First-principles data

We ran r²SCAN on orthorhombic SnYGe(021) in Cmcm, No. 63 and found that its work function Φ is 4.43 eV.
We ran r²SCAN on monoclinic SrBaC3 in P2_1/m, No. 11 and found that its shear modulus G is 23 GPa and its Young's modulus of elasticity is 61 GPa.
We ran r2SCAN+rVV10 on orthorhombic ScLuRb2O4 in Pmma, No. 51 and found that its atomic volume is 15.3 Å³/atom.
Experimentally, BaTiO3 (P4mm) has a volume of 12.85 Å³/atom (diffraction). When tetragonal BaTiO3 in P4mm is calculated with HSE06, the atomic volume is 12.9 Å³/atom.